Computed values

Task: estimate the DFT (r2SCAN) result for ordered Zr0.5Ti0.5Si2 (space group Amm2, No. 38) (ε_biax = +2.4% in the (001) plane, all other strains zero).
Answer: density of electronic states g(E) within roughly 0.2 eV on either side of the Fermi level 0.232 states/eV per atom

Q: What does DFT (r2SCAN) give for zirconium dioxide (space group Pca21, No. 29)?
A: The mean atomic volume is 11.4 Å3/atom.
Experiment gives ZrO2 (Pca21) a volume of 11.28 Å³/atom (diffraction).

Q: What does DFT-PBE give for TiMoN2 (space group P-6m2) (at 6 GPa)?
A: The lattice parameter a is 2.850 Å, the c is 5.550 Å, the mass per unit volume is 7.311 g cm⁻³, the average nearest-neighbour interatomic distance is 2.144 Å, the minimum distance from Mo to its nearest neighbors is 2.136 Å and the maximum first-shell bond length around molybdenum is 2.136 Å.

Task: estimate the MS2 result for K2FCl (space group P4/mmm, No. 123).
Answer: theoretical band gap Eg 5.65 eV

Q: What does RPBE give for Co2Si (space group Fm-3m)?
A: The density of electronic states g(E) within roughly 0.2 eV on either side of the Fermi level is 1.434 states/eV per atom, the average Fermi velocity is 2.790 10⁵ m/s, the spin polarisation of the electronic states near the Fermi level is -54.38 % and the maximum local spin moment is 0.436 μB.

Q: What does GFN1-xTB (tight binding) give for 2H-elemental silver?
A: The mean atomic volume is 18.9 Å3/atom.
Measurements on Ag (P63/mmc) find a volume of 17.81 Å³/atom (diffraction).

Q: What does rev-vdW-DF2 give for boron phosphide (space group P-6m2, No. 187)?
A: The shear modulus (VRH average) is 47.15 GPa, the aggregate Young's modulus Y (VRH) is 116.0 GPa, the second-order elastic constant C11 is 403.6 GPa, the second-order elastic constant C12 is 110.9 GPa and the second-order elastic constant C13 is -1.02 GPa.
In experiments on BP (F-43m), the shear modulus is 136 GPa and the Young's modulus is 324 GPa.

Task: estimate the DFT (LDA) result for Cd7SeTe6 (space group R-3m).
Answer: heat of formation -0.28 eV atom⁻¹